Calculated properties

Lu5Sb3S (space group P63/mcm); PET-OMAD-S (machine-learned potential); volume 23.0 Å³/atom
orthorhombic SnLi2Te3 (space group Imm2); TM; volume 31.4 Å³/atom
Pt6AgAuZn4 (space group I4/mmm); PET-OMat-S (machine-learned potential); volume 15.3 Å³/atom
monoclinic Fe4Mo3NbTi4 (space group P2/m); PET-MAD-S 1.6 (machine-learned potential); volume 14.5 Å³/atom
CsCl-type SrTe, under 2 GPa; DFT-r2SCAN; volume 32.4 Å³/atom
triclinic SiO2 (space group P1), +1% uniaxial deformation along [100]; DFT-PBEsol (remark: doubtful: it relaxed to a cell whose proportions differ from the given one's by over 8%); volume 17.3 Å³/atom [measured: unstrained SiO2 (P1): volume = 14.74 Å³/atom (diffraction)]
AgCd2GaSe4 (space group Cm); DFT-PBEsol; volume 26.3 Å³/atom
Gd2CuO4 (space group I4/mmm), at 8 GPa; DFT-PBEsol; volume 11.9 Å³/atom [measured: Gd2CuO4 (I4/mmm) at ambient pressure: volume = 12.75 Å³/atom (diffraction)]
tetragonal ordered Mg2Sc3Hf0.5Zr0.5 (space group I4/mmm), +1% (001) biaxial strain; HISS; volume 23.8 Å³/atom
cubic AuRu4Ta (space group F-43m); MACE-MPA-0 (machine-learned potential); volume 15.5 Å³/atom
tetragonal Au4Pd4Mg (space group I4/mmm); DFT-r2SCAN; volume 16.2 Å³/atom
tetragonal ordered Hf0.5Zr0.5O2 (space group I41/a), +0.5% (001) biaxial strain; MACE-MPA-0 (machine-learned potential); volume 11.6 Å³/atom
hexagonal CuLiSe (space group P63/mmc); vdW-DF3-opt2; volume 16.6 Å³/atom
triclinic C10H4O2Se4 (space group P-1); HSE06+D3; volume 14.7 Å³/atom
monoclinic In2Cu2AgAu2 (space group C2/m); PET-OMAD-S (machine-learned potential); volume 16.6 Å³/atom
NaCl-type SnS; DFT-r2SCAN; volume 24.4 Å³/atom [measured: volume = 24.39 Å³/atom (diffraction)]